First-principles data

[r2SCAN] Ag2TeI4 (No. 87), biaxial ε∥ = +0.8%, (100) plane (remark: without LO-TO splitting): top zone-centre optical mode = 133 cm⁻¹
[r2SCAN] Ga5Al2P3Sb4 (No. 160), biaxial ε∥ = +3%, (0001) plane (remark: without LO-TO splitting): top zone-centre optical mode = 433 cm⁻¹
[HSE06] Ca3Sn2Cu2As4 (No. 164) (remark: without LO-TO splitting): top zone-centre optical mode = 245 cm⁻¹
[rVV10] Hf2SnS4Se2 (No. 164), +5.4% [0001]/[1-100] shear strain (remark: without LO-TO splitting): top zone-centre optical mode = 308 cm⁻¹
[r2SCAN] Nb5Ag (No. 65), -1.5% axial strain in the [100] direction (remark: without LO-TO splitting): top zone-centre optical mode = 230 cm⁻¹
[r2SCAN] TiAgB (Cmcm), +1.2% biaxial strain in the (100) plane (remark: without LO-TO splitting): top zone-centre optical mode = 812 cm⁻¹
[PBEsol] LiAgSe (No. 216), fixed LiAgTe cell (remark: without LO-TO splitting): top zone-centre optical mode = 166 cm⁻¹
[PBEsol] Te (R-3) (remark: without LO-TO splitting): top zone-centre optical mode = 122 cm⁻¹; vs experimental value: Te (crystalline tellurium (helical chains), P3121): highest zone-centre phonon = 144 cm⁻¹ (Raman spectroscopy)
[PET-OMat-S (machine-learned potential)] Rb2PdOSe (No. 44) (remark: without LO-TO splitting): top zone-centre optical mode = 388 cm⁻¹
[rVV10] PdTeO3 (No. 11), biaxial ε∥ = -0.5%, (001) plane (remark: without LO-TO splitting): top zone-centre optical mode = 616 cm⁻¹
[r2SCAN] Ba4CaTe5 (No. 139) (remark: without LO-TO splitting): top zone-centre optical mode = 165 cm⁻¹
[PBEsol] FePtPdNi5 (No. 123) (remark: without LO-TO splitting): top zone-centre optical mode = 286 cm⁻¹
[PET-OMAD-S+D3(BJ) (machine-learned potential)] In3GaSe2S2 (Cm), at 3 GPa (remark: without LO-TO splitting): top zone-centre optical mode = 300 cm⁻¹
[PBEsol] Y2AuCu (No. 38) (remark: without LO-TO splitting): top zone-centre optical mode = 159 cm⁻¹
[PET-OMAD-S (machine-learned potential)] Y2RhGe (Amm2), on the lattice of Y2AuGe (remark: without LO-TO splitting): top zone-centre optical mode = 194 cm⁻¹
[HSE06] LiSr2AgO4 (No. 123), -3% axial strain in the [001] direction (remark: without LO-TO splitting): top zone-centre optical mode = 596 cm⁻¹
[PET-MAD-S 1.6 (machine-learned potential)] LiAgSc2S4 (No. 82) (remark: without LO-TO splitting): top zone-centre optical mode = 346 cm⁻¹
[r2SCAN] Mg4ZnCd3Al4 (No. 215) (remark: without LO-TO splitting): top zone-centre optical mode = 255 cm⁻¹
[r2SCAN] YScAg4 (No. 12), biaxial ε∥ = +0.5%, (010) plane (remark: without LO-TO splitting): top zone-centre optical mode = 218 cm⁻¹
[PBEsol] FrCs3Cl4 (No. 65) (remark: without LO-TO splitting): top zone-centre optical mode = 136 cm⁻¹
[PBEsol] CdTiTeO6 (P312) (remark: without LO-TO splitting): top zone-centre optical mode = 661 cm⁻¹
[Stillinger-Weber (force field)] Cd2Zn3S2Te3 (No. 160), biaxial ε∥ = +0.8%, (0001) plane (remark: without LO-TO splitting): top zone-centre optical mode = 414 cm⁻¹
[PBEsol] trigonal BaSi2 (P-3m1), at 0.5 GPa (remark: without LO-TO splitting): top zone-centre optical mode = 422 cm⁻¹; vs experimental value: BaSi2 (orthorhombic, Pnma): highest zone-centre phonon = 486 cm⁻¹ (film, Raman microscopy)
[PBEsol] calcium titanate-type MgAl2O4, +2.25% uniaxial deformation along [100], cell otherwise fixed (remark: without LO-TO splitting): top zone-centre optical mode = 777 cm⁻¹; vs experimental value: unstrained MgAl2O4 (cubic spinel, Fd-3m): highest zone-centre phonon = 768 cm⁻¹ (single crystal, confocal Raman)
[HSE06] BaCd4La (No. 216) (remark: without LO-TO splitting): top zone-centre optical mode = 136 cm⁻¹
[HSE06] Sc4BS3 (Cmmm) (remark: without LO-TO splitting): top zone-centre optical mode = 520 cm⁻¹
[r2SCAN+D3(BJ)] SiSSe (No. 65), external pressure of 8 GPa (remark: without LO-TO splitting): top zone-centre optical mode = 622 cm⁻¹
[PET-MAD-S 1.6 (machine-learned potential)] RuCuAl (No. 129) (remark: without LO-TO splitting): top zone-centre optical mode = 325 cm⁻¹
[PET-OMAD-S (machine-learned potential)] RbCu3Se2 (No. 164) (remark: without LO-TO splitting): top zone-centre optical mode = 339 cm⁻¹
[HSE06] CsInRuH6 (No. 149) (remark: without LO-TO splitting): top zone-centre optical mode = 1934 cm⁻¹
[HSE06] BaSr2CaSe4 (P2/m), -1% uniaxial strain along [100] (remark: without LO-TO splitting): top zone-centre optical mode = 187 cm⁻¹
[GFN1-xTB (tight binding)] Ga3AlPAs3 (No. 160), biaxial ε∥ = +2.4%, (11-20) plane (remark: without LO-TO splitting): top zone-centre optical mode = 320 cm⁻¹